compound, space group, system, method, remark, result, expt.
monoclinic Mg₂CdZnS₄, "Cm, no. 8", -, MACE-MPA-0 (machine-learned potential), -, GH 20.02 GPa; isotropic Young's modulus in the Voigt–Reuss–Hill (VRH) scheme 53.74 GPa, -
monoclinic CoCrGe₂, "P2₁, no. 4", uniaxially strained by -1% along [001], DFT (PBE), -, atomic volume 13.0 Å³ per atom, -
tetragonal Zr₂Ni₂In, "P4/mbm, no. 127", -, DFT-LDA, -, mean density of states in a window of roughly ±0.2 eV centred on EF 0.619 states/eV per atom, -
cubic LuGdIn₂, "Fm3̄m, no. 225", -, PBE+U, doubtful, mean density of states in a window of roughly ±0.2 eV centred on EF 0.577 states/eV per atom; spin polarization near EF -5.95 %, -
sarcopside-type Ni₃P₂O₈, "P2₁/c, no. 14", P = 6 GPa, DFT (PBEsol), -, d_max from P to its first coordination shell 1.603 Å; volume strain εV -4.774 %, -
stishovite (SiO₂), -, -, DFT (PBEsol), without LO-TO splitting, ω_max(Γ) 926 cm^-1, "highest zone-centre phonon = 967 cm⁻¹ (rutile (stishovite), Raman scattering)"
rhombohedral SnSi₃O₈, "R3m, no. 160", -, DFT (PBEsol), -, density 2.349 g cm⁻³; ⟨dNN⟩ 1.632 Å; cell parameter a 5.434 Å; c 27.46 Å; mean distance d_avg of the 4 nearest atoms from the Sn site 1.881 Å, -
trigonal SnSi₄C₃Ge₂, "P3m1, no. 156", -, GFN1-xTB (tight binding), -, atomic volume 15.5 Å³ per atom, -
orthorhombic BC₂N, "P222₁, no. 17", P = 4 GPa, DFT (PBE), without LO-TO splitting, ω_max(Γ) 1238 cm^-1, -
Mo2SSe2Te, P3m1, +1% biaxial strain in the (0001) plane, PBE+D3(BJ), -, calculated direct band gap 1.343 eV, -
monoclinic GeTi₃O₈, "P2/m, no. 10", -, HSE06 hybrid DFT, -, calculated direct band gap 3.192 eV, -
Ge4SSe3, Pm, -, DFT-LDA, -, atomic volume 21.1 Å³ per atom, -
rhombohedral Li₃Co₃MnO₈, "R3̄m, no. 166", -, PBE+U, -, magnetization M 0.20 μB per atom, -
Ga5As4Sb, Cm, +1.5% uniaxial strain along [010], PET-OMat-S (machine-learned potential), -, strain-induced change in total energy 1.528 meV atom⁻¹; axial stress under uniaxial loading (tensile positive) 1.314 GPa, -
orthorhombic Ir₂NiCoAl₄, "Cmmm, no. 65", -, SevenNet-0 (machine-learned potential), -, atomic volume 12.8 Å³ per atom, -
GeSi3O8, C2/m, -3% biaxial strain in the (100) plane, PET-MAD-S 1.6 (machine-learned potential), -, strain-induced change in total energy 25.55 meV atom⁻¹; avg. in-plane stress (+ = tension) -16.90 GPa, -